Computed values

CuZr3N4 (I4/mmm, No. 139); MACE-MPA-0 (machine-learned potential); cell volume per atom: 11.8 A^3/atom
BaCu2Al (P6_3/mmc, No. 194); DFT (r2SCAN); cell volume per atom: 23.0 A^3/atom
NaTl2TaO4 (Cm); SevenNet-l3i5 (machine-learned potential); cell volume per atom: 20.3 A^3/atom
LaAlPAs (R3m); r2SCAN+D3(BJ)-ATM; cell volume per atom: 28.7 A^3/atom
LiSO3F (C2/m); rVV10; cell volume per atom: 12.7 A^3/atom [expt.: volume = 13.50 Å³/atom (diffraction)]
BaCu2HfS4 (I222, No. 23); DFT (PBEsol); cell volume per atom: 22.7 A^3/atom
MgPb4Te4Se (C2/m, No. 12); DFT (r2SCAN); cell volume per atom: 32.0 A^3/atom
AuSnSb (P3m1, No. 156), pressure: 1.5 GPa; vdW-DF-cx; cell volume per atom: 24.4 A^3/atom
RuGa2 (Fddd, No. 70), (100) plane strained biaxially by -2%; hybrid DFT (HSE06); cell volume per atom: 13.6 A^3/atom
Ge4Se2STe (Cmmm, No. 65); DFT-LDA; cell volume per atom: 21.3 A^3/atom
Ti2MoPd3Ge3 (Amm2, No. 38); PET-OMAD-S (machine-learned potential); cell volume per atom: 15.1 A^3/atom
YAgZnAl2 (I4mm, No. 107); DFT (PBEsol); cell volume per atom: 18.7 A^3/atom
SrGeP2 (I-42d, No. 122); SevenNet-0 (machine-learned potential); cell volume per atom: 24.2 A^3/atom
MgZnO2 (C2/m, No. 12), pressure: 5 GPa; PET-MAD-S 1.6 (machine-learned potential); cell volume per atom: 9.3 A^3/atom
Ag2Ga2S3Te (C2), +3% biaxial strain in the (001) plane; hybrid DFT (HSE06); cell volume per atom: 24.5 A^3/atom
SiSSe (C2/m), at 2 GPa; PET-OMat-S+D3(BJ) (machine-learned potential); cell volume per atom: 22.9 A^3/atom
ZrCoZn (Cmcm); OFR2; cell volume per atom: 14.9 A^3/atom
CaPtH4 (Immm, No. 71); DFT (r2SCAN); cell volume per atom: 10.8 A^3/atom
NbW (Cmmm), at 10 GPa; OFR2; cell volume per atom: 15.9 A^3/atom
Sc3InAl2N6 (P-3m1, No. 164); DFT (r2SCAN); cell volume per atom: 10.6 A^3/atom
NaHS (I4/m, No. 87); DFT-LDA; cell volume per atom: 15.4 A^3/atom
Zr2S (P63/mmc); HSEsol; cell volume per atom: 19.7 A^3/atom
In4Al2PSb5 (P3m1, No. 156); DFT (r2SCAN); cell volume per atom: 31.6 A^3/atom
CuIr3 (Cmmm, No. 65), -1.2% [100] uniaxial strain; DFT (r2SCAN); cell volume per atom: 13.8 A^3/atom
CsRbLiSb (P2_1/m, No. 11); DFT (r2SCAN); cell volume per atom: 41.4 A^3/atom
BaSrAlTaO6 (F-43m, No. 216); DFT (PBEsol); cell volume per atom: 12.2 A^3/atom
ScN (P4_2/mnm, No. 136); DFT-LDA; cell volume per atom: 14.0 A^3/atom [expt.: ScN (Fm-3m): volume = 10.94 Å³/atom (diffraction)]
WAl2 (Cmcm); HSE12s; cell volume per atom: 14.9 A^3/atom
TiCl2 (R3m, No. 160); r2SCAN+rVV10; cell volume per atom: 19.1 A^3/atom
Cs2K2OI2 (I4/mmm, No. 139); DFT (r2SCAN); cell volume per atom: 40.6 A^3/atom
Zr3RhGa3Ge2 (P-62m, No. 189); DFT (r2SCAN); cell volume per atom: 17.2 A^3/atom
BaSrCuO2Se (I4/mmm), +0.5% biaxial strain in the (001) plane; hybrid DFT (HSE06); cell volume per atom: 19.1 A^3/atom